compound; space group; system; functional; remark; result; observed
Zn4SeS3; R3m; electrons; r2SCAN + spin-orbit coupling; -; "Seebeck coefficient S at T = 300 K and doping concentration 1e+18 cm⁻³ -276 μV K⁻¹; Seebeck coefficient S at T = 300 K and doping concentration 1e+19 cm⁻³ -109 μV K⁻¹; Seebeck coefficient S at T = 300 K and doping concentration 1e+20 cm⁻³ -28 μV K⁻¹"; -
Ag2VO6As; P-1, #2; -; DFT (r2SCAN); -; "rms vibrational amplitude of Ag in the a direction at 298 K 0.176 angstrom; u_rms(Ag) along b at 298 K 0.175 angstrom; rms displacement of Ag along c at 298 K 0.212 angstrom; rms vibrational amplitude of V in the a direction at 298 K 0.080 angstrom; u_rms(V) along b at 298 K 0.107 angstrom; rms displacement of V along c at 298 K 0.094 angstrom"; -
Ag7Zr6F31; R-3; -; DFT (r2SCAN); -; V/N 12.5 Å3/atom; volume = 12.61 Å³/atom (diffraction)
ordered Mg0.75Hg0.25Se; Pmn2_1, #31; -; r2SCAN and r2SCAN+rVV10; -; static dielectric constant 8.8; -
calcium beryllium arsenide CaBe2As2; P-3m1, #164; -; HSE06 + spin-orbit coupling; -; "ratio of a-axis electrical conductivity to relaxation time at 600 K without doping 0.00017 ×10¹⁸ per Ω m s; ratio of a-axis electrical conductivity to relaxation time at 900 K without doping 0.013 ×10¹⁸ per Ω m s; undoped electrical conductivity over relaxation time along the c axis at 600 K 5.1e-05 ×10¹⁸ per Ω m s; undoped electrical conductivity over relaxation time along the c axis at 900 K 0.0039 ×10¹⁸ per Ω m s"; -
AgPSe3F6; C2/m, #12; conduction electrons; HSE06 + spin-orbit coupling; -; "Seebeck coefficient S at T = 600 K and doping concentration 1e+18 cm⁻³ -684 μV K⁻¹; Seebeck coefficient S at T = 600 K and doping concentration 1e+19 cm⁻³ -486 μV K⁻¹; Seebeck coefficient S at T = 600 K and doping concentration 1e+20 cm⁻³ -290 μV K⁻¹; Seebeck coefficient S at T = 600 K and doping concentration 1e+21 cm⁻³ -106 μV K⁻¹"; -
YAuO3; Pbcm; holes; HSE06 + spin-orbit coupling; -; "maximum power factor per unit relaxation time (PF/τ) at 300 K 18 ×10¹⁰ W/(m K² s); maximum power factor per unit relaxation time (PF/τ) at 600 K 26 ×10¹⁰ W/(m K² s); maximum power factor per unit relaxation time (PF/τ) at 900 K 27 ×10¹⁰ W/(m K² s)"; -
Mg2Cd2TeSe3; C2; -; r2SCAN and r2SCAN+rVV10; signs depend on the cell's orientation; "clamped-ion electro-optic coefficient r61 -1.80 pm/V; clamped-ion electro-optic coefficient r43 1.85 pm/V; clamped-ion electro-optic coefficient r32 1.85 pm/V; clamped-ion electro-optic coefficient r12 -1.80 pm/V; clamped-ion electro-optic coefficient r41 1.16 pm/V; clamped-ion electro-optic coefficient r52 1.16 pm/V"; -
Li(H2SeO3)(HSeO3); Pc; holes; HSE06 + spin-orbit coupling; -; "Seebeck coefficient S at T = 900 K and doping concentration 1e+18 cm⁻³ 780 μV K⁻¹; Seebeck coefficient S at T = 900 K and doping concentration 1e+19 cm⁻³ 582 μV K⁻¹; Seebeck coefficient S at T = 900 K and doping concentration 1e+20 cm⁻³ 384 μV K⁻¹; Seebeck coefficient S at T = 900 K and doping concentration 1e+21 cm⁻³ 187 μV K⁻¹"; -
SnCdSbP; Cc, #9; holes in the valence band; HSE06 + spin-orbit coupling; -; "Seebeck coefficient S at T = 900 K and doping concentration 1e+18 cm⁻³ 272 μV K⁻¹; Seebeck coefficient S at T = 900 K and doping concentration 1e+19 cm⁻³ 397 μV K⁻¹; Seebeck coefficient S at T = 900 K and doping concentration 1e+20 cm⁻³ 227 μV K⁻¹; Seebeck coefficient S at T = 900 K and doping concentration 1e+21 cm⁻³ 98 μV K⁻¹"; -
boron phosphide; R-3m, #166; absolute temperature 600 K; DFT (r2SCAN); -; "third-order anharmonic force in classically sampled thermal configurations as a percent of the harmonic force 15; percentage contribution of four-phonon processes to the scattering of heat-carrying phonons 6; coherence contribution to lattice thermal conductivity in percent 0.00"; -
CsAgTeS3; P21/c; at 300 K; r2SCAN+rVV10; -; "median phonon MFP for thermal transport 18 nm; v_median of heat-carrying phonons 1.5 km/s; median heat-carrier lifetime 10 ps"; -
Fe2P-type barium iodide; -; -; r2SCAN and r2SCAN+rVV10; -; static dielectric constant 11.2; -
perovskite potassium zinc fluoride; -; -; hybrid DFT (HSE06); -; "ε_∞ 2.19; refractive index (RI) 1.48; birefringence 0.000; below-gap reflectance 0.037; electronic polarisability 4.48 Å³ per formula unit"; electronic permittivity = 2.17 (single crystal, infrared reflectivity at room temperature), refractive index = 1.53 (at 589 nm)
MgZrPd2Bi2 intermetallic; I-42d, #122; absolute temperature 600 K; DFT (r2SCAN); "metallic, and in good metals electrons carry most of the heat; the lattice part leaves out scattering by electrons, so may be too high"; "κ_ph ∥ a 2.4 W/m·K; κ_lat (b axis) 2.4 W/m·K; c-axis phonon thermal conductivity k_ph 2.3 W/m·K"; -
MgCdGe2As4; I-4; -; r2SCAN and r2SCAN+rVV10; -; "highest linear electro-optical (Pockels) coefficient 5.19 pm/V; maximum electro-optic figure of merit n³r 207 pm/V; maximum n³r/ε with ε along the applied field 15.0 pm/V"; -